compound	symmetry	case	method	remark	cell volume per atom [Å³ per atom]	experimental value
ZrNbMn	Imma, no. 74	-0.8% uniaxial strain along [001]	SevenNet-0 (machine-learned potential)	doubtful: it relaxed to a cell whose proportions differ from the given one's by over 8%	17.2	-
SnSi5Ge6	P3m1, no. 156	-3% biaxial strain in the (0001) plane	DFT-PBEsol	-	21.3	-
Fe3Ni3Si2	Pmmm	+2% biaxial strain in the (100) plane	DFT-PBE	-	11.2	-
SnS	Imm2, no. 44	+2.4% biaxial strain in the (010) plane	rev-vdW-DF2	doubtful	26.2	unstrained SnS (Pnma): volume 24.54 Å³/atom (diffraction)
Al4TeSeS2	P3m1, no. 156	+0.5% biaxial strain in the (0001) plane	SevenNet-l3i5+D3(BJ) (machine-learned potential)	-	25.0	-
ordered Cs0.5Rb0.5F	P4/mmm, no. 123	-	PBE+D3(BJ)	-	22.6	-
stannite Cu2HgSnSe4	I-42m, no. 121	-	SevenNet-0 (machine-learned potential)	-	25.5	volume 24.25 Å³/atom (diffraction)
Mo2SSeTe2	P3m1, no. 156	-	PBE+D3(BJ)	-	21.0	-
CsSb2Se6	Fd-3m, no. 227	at 3 GPa	DFT-PBE	-	32.0	-
Nb2Cr2CN	P4mm, no. 99	+1.5% uniaxial strain along [100]	DFT-PBEsol	-	11.2	-
Ag3Sn	Pm-3m, no. 221	-	DFT-PBEsol	-	18.2	Ag3Sn (Pmmn): volume 18.49 Å³/atom (diffraction)
In3GaSb4	P-43m	-	DFT-PBE	-	34.8	-